Simulation summary

We ran LDA on TiNbRu₆ in #123 and found that its near-Fermi-level density of states (DOS, window half-width ≈ 0.2 eV) is 1.208 states/eV per atom. We ran PBEsol on WMo2Re in P4/mmm (remark: doubtful) and found that its near-Fermi-level density of states (DOS, window half-width ≈ 0.2 eV) is 0.863 states/eV per atom and its average v_F is 4.325 10⁵ m/s. When ScCo2Sn in Fm-3m (+3% biaxial strain in the (001) plane) is calculated with MS1, the near-Fermi-level density of states (DOS, window half-width ≈ 0.2 eV) is 0.954 states/eV per atom, the average v_F is 2.649 10⁵ m/s, the spin polarization P close to the Fermi level is -49.47 % and the largest atomic spin magnetic moment is 1.233 μB. In experiments on unstrained ScCo2Sn (Fm-3m), the ordered moment is 0.55 μB (for Co, magnetization at 5 K). We ran WC on V₂Co₃Ni in #65 (at 10 GPa) and found that its near-Fermi-level density of states (DOS, window half-width ≈ 0.2 eV) is 1.111 states/eV per atom. When HfNb₂N in #129 is calculated with OFR2 (remark: doubtful: the average over energy may be far from the value at the Fermi level itself, and can even change the other way), the near-Fermi-level density of states (DOS, window half-width ≈ 0.2 eV) is 0.808 states/eV per atom. We ran HSE06 on W2Nb3C5 in P-6m2 (on the lattice of W2Mo3C5) and found that its near-Fermi-level density of states (DOS, window half-width ≈ 0.2 eV) is 0.390 states/eV per atom. We ran OFR2 on ScRhPtSn in #119 and found that its near-Fermi-level density of states (DOS, window half-width ≈ 0.2 eV) is 0.361 states/eV per atom and its average v_F is 3.141 10⁵ m/s. When Sc₂AuZnSi₂ in #187 is calculated with WC, the near-Fermi-level density of states (DOS, window half-width ≈ 0.2 eV) is 0.558 states/eV per atom. We ran PBEsol on LaMn₂Si₂ in #139 and found that its near-Fermi-level density of states (DOS, window half-width ≈ 0.2 eV) is 0.602 states/eV per atom, its spin polarization P close to the Fermi level is -3.83 % and its largest atomic spin magnetic moment is 1.723 μB. Experiment gives it an ordered moment of 2.4 μB (for Mn, roughly, the total moment in a canted structure, at 2 K, by neutron diffraction). When ZrVNb₂N₄ in #25 (in the ZrTaNb₂N₄ lattice) is calculated with HSE06, the near-Fermi-level density of states (DOS, window half-width ≈ 0.2 eV) is 0.354 states/eV per atom. We ran HISS on Ti3Al in Pm-3m (on the lattice of Ti3In) and found that its near-Fermi-level density of states (DOS, window half-width ≈ 0.2 eV) is 0.708 states/eV per atom. We ran PBEsol on CaPt₂GaSi in #107 and found that its near-Fermi-level density of states (DOS, window half-width ≈ 0.2 eV) is 0.500 states/eV per atom, its direction-averaged ω_p is 4.571 eV, its in-plane Drude plasma frequency is 4.480 eV, its free-carrier plasma energy in the c direction is 4.746 eV, its orientationally averaged ρλ figure of merit is 14.15 10⁻¹⁶ Ω m² and its basal-plane resistivity scaling figure of merit (ρ_0λ) is 13.45 10⁻¹⁶ Ω m². We ran PBEsol on ZrNbF₆ in #225 (in the TiNbF₆ lattice) (remark: doubtful: a missing or small moment may come from starting with too little spin, or none) and found that its near-Fermi-level density of states (DOS, window half-width ≈ 0.2 eV) is 0.875 states/eV per atom. When SrO₄ in #10 is calculated with r2SCAN+rVV10, the near-Fermi-level density of states (DOS, window half-width ≈ 0.2 eV) is 1.143 states/eV per atom. When TiPd in #51 (in the TiAg lattice) is calculated with r2SCAN, the near-Fermi-level density of states (DOS, window half-width ≈ 0.2 eV) is 1.149 states/eV per atom and the average v_F is 2.796 10⁵ m/s. We ran r2SCAN+rVV10 on SrZn2GaGe in Imm2 and found that its near-Fermi-level density of states (DOS, window half-width ≈ 0.2 eV) is 0.200 states/eV per atom. When VZrCrRu in #99 is calculated with WC, the near-Fermi-level density of states (DOS, window half-width ≈ 0.2 eV) is 0.788 states/eV per atom, the average v_F is 3.444 10⁵ m/s, the spin polarization P close to the Fermi level is -12.06 % and the largest atomic spin magnetic moment is 0.635 μB. We ran MS-B86bl on RhSn₂ in #140 (under biaxial strain of +3% in the (110) plane) and found that its near-Fermi-level density of states (DOS, window half-width ≈ 0.2 eV) is 0.421 states/eV per atom, its E(ε) − E(0) is 22.21 meV/atom and its average in-plane stress (tensile positive) is 5.732 GPa. When MgLaNi₂Sb₂ in #164 (in the MgLaNi₂As₂ lattice) is calculated with SCAN, the near-Fermi-level density of states (DOS, window half-width ≈ 0.2 eV) is 0.448 states/eV per atom. When CaPdPtGa₂ in #119 is calculated with r2SCAN-L, the near-Fermi-level density of states (DOS, window half-width ≈ 0.2 eV) is 0.481 states/eV per atom. When WVGeSi₃ in #8 is calculated with LDA, the near-Fermi-level density of states (DOS, window half-width ≈ 0.2 eV) is 0.339 states/eV per atom. We ran AM05 on ZrIrZnIn in F-43m (+2% uniaxial strain along [110], other dimensions held) and found that its near-Fermi-level density of states (DOS, window half-width ≈ 0.2 eV) is 0.239 states/eV per atom and its average v_F is 2.702 10⁵ m/s. We ran r2SCAN on ordered HgS₀.₂₅Se₀.₇₅ in #166 (remark: doubtful) and found that its near-Fermi-level density of states (DOS, window half-width ≈ 0.2 eV) is 0.460 states/eV per atom. When Sr₂AuAl in #160 is calculated with rev-vdW-DF2, the near-Fermi-level density of states (DOS, window half-width ≈ 0.2 eV) is 0.869 states/eV per atom and the average v_F is 3.521 10⁵ m/s.